Simulation summary

wurtzite gallium(III) nitride in P6_3mc, no. 186, +0.5% axial strain in the [11-20] direction by PET-OMat-S (machine-learned potential) -> atomic volume 11.8 Å³ per atom [lab value: unstrained GaN (P63mc): volume = 11.52 Å³/atom (diffraction)]
hexagonal Mg2Ni, biaxial ε∥ = +0.5%, (11-20) plane by MACE-MPA-0 (machine-learned potential) -> atomic volume 17.4 Å³ per atom [lab value: unstrained Mg2Ni (P6222): volume = 17.25 Å³/atom (diffraction)]